{"compound": "orthorhombic Ag1 Ca1 Pd1 Sn2", "space_group": "F222, no. 22", "system": "F222 atomic arrangement", "method": "SevenNet-l3i5 (machine-learned potential)", "atomic volume [Å³/atom]": 24.2}
{"compound": "monoclinic C4 Nb3 Sc1 Y1", "space_group": "Cm, no. 8", "system": "+1.2% isotropic strain within the (001) plane", "method": "hybrid DFT (HSE06)", "atomic volume [Å³/atom]": 13.6}
{"compound": "Ca2Pd2Al", "space_group": "Fdd2", "method": "DFT-PBEsol", "atomic volume [Å³/atom]": 21.4}
{"compound": "orthorhombic Rh1 Ru5", "space_group": "Cmmm, no. 65", "method": "r2SCAN+SOC", "atomic volume [Å³/atom]": 13.6}
{"compound": "Ca4Pd3PtZn2", "space_group": "C2", "method": "PET-OMat-S (machine-learned potential)", "atomic volume [Å³/atom]": 21.8}
{"compound": "rhombohedral Al2 Co1 Fe4", "space_group": "R-3m, no. 166", "system": "external pressure of 2 GPa", "method": "CHGNet 0.3.0 (machine-learned potential)", "atomic volume [Å³/atom]": 11.5}
{"compound": "tetragonal Al5 Co1 Nb1 Ru5", "space_group": "I-4m2, no. 119", "method": "PET-OMat-S (machine-learned potential)", "atomic volume [Å³/atom]": 13.7}
{"compound": "tetragonal Co1 Fe1 Ru4 Sc6", "space_group": "P4/mmm, no. 123", "system": "+3% strain applied along the [100] axis", "method": "DFT (r2SCAN)", "remark": "doubtful", "atomic volume [Å³/atom]": 16.5}
{"compound": "Ti2Co2SiGe", "space_group": "P21/m", "system": "at 8 GPa", "method": "GAM", "atomic volume [Å³/atom]": 12.5}
{"compound": "trigonal Re2 S5 Te3 W2", "space_group": "P3m1, no. 156", "method": "SCAN+rVV10", "atomic volume [Å³/atom]": 19.9}
{"compound": "LaCuPO", "space_group": "R-3m", "method": "DFT (r2SCAN)", "atomic volume [Å³/atom]": 17.5}
{"compound": "tetragonal Ag1 Au4 Sc5", "space_group": "P4/mmm, no. 123", "method": "PET-OMat-S (machine-learned potential)", "atomic volume [Å³/atom]": 19.8}
{"compound": "monoclinic Au3 Bi3 Se1 Te5", "space_group": "Cm, no. 8", "method": "PET-OMAD-S (machine-learned potential)", "remark": "doubtful: the cells may differ in a second way, such as a distortion that only some of them made, so their differences needn't come from the stated change", "atomic volume [Å³/atom]": 29.1}
{"compound": "tetragonal Mo4 Ti3", "space_group": "I4/mmm, no. 139", "system": "-0.8% isotropic strain within the (001) plane", "method": "DFT-PBEsol", "atomic volume [Å³/atom]": 15.4}
{"compound": "orthorhombic Co4 Ir2 Ta1 V3", "space_group": "Pmc21, no. 26", "method": "DFT (r2SCAN)", "atomic volume [Å³/atom]": 12.5}
{"compound": "hexagonal Fe1 Ga1 Sn1 Zr6", "space_group": "P-6, no. 174", "system": "-3% isotropic strain within the (0001) plane", "method": "DFT (r2SCAN)", "atomic volume [Å³/atom]": 20.2}
{"compound": "A15 V3Pt", "system": "-2% strain applied along the [111] axis", "method": "DFT (r2SCAN)", "atomic volume [Å³/atom]": 13.6, "observed": "unstrained V3Pt (Pm-3n): volume 13.95 Å³/atom (diffraction)"}
{"compound": "tetragonal As1 Np1 S1", "space_group": "P4/nmm, no. 129", "system": "+1% isotropic strain within the (001) plane", "method": "PET-OMat-S (machine-learned potential)", "atomic volume [Å³/atom]": 20.5}
{"compound": "orthorhombic Hf2 Mn2 N1", "space_group": "Cmmm, no. 65", "method": "DFT-PBEsol", "atomic volume [Å³/atom]": 13.6}
{"compound": "cubic Cd1 Ge1 Mg1", "space_group": "F-43m, no. 216", "system": "+2.25% strain applied along the [111] axis", "method": "PET-OMAD-S (machine-learned potential)", "atomic volume [Å³/atom]": 21.9}
{"compound": "trigonal Co1 Ir1 Ni1 Si6", "space_group": "P3m1, no. 156", "method": "DFT-PBEsol", "atomic volume [Å³/atom]": 13.6}
{"compound": "trigonal O1 Sc6", "space_group": "P-31m, no. 162", "method": "MS1", "atomic volume [Å³/atom]": 21.4}
{"compound": "cubic Ir1 Sn2", "space_group": "Fm-3m, no. 225", "method": "hybrid DFT (HSE06)", "atomic volume [Å³/atom]": 21.3, "observed": "volume 21.22 Å³/atom (diffraction)"}
{"compound": "orthorhombic Al5 Pt3 Ti1", "space_group": "Imm2, no. 44", "method": "PET-OMAD-S (machine-learned potential)", "atomic volume [Å³/atom]": 17.3}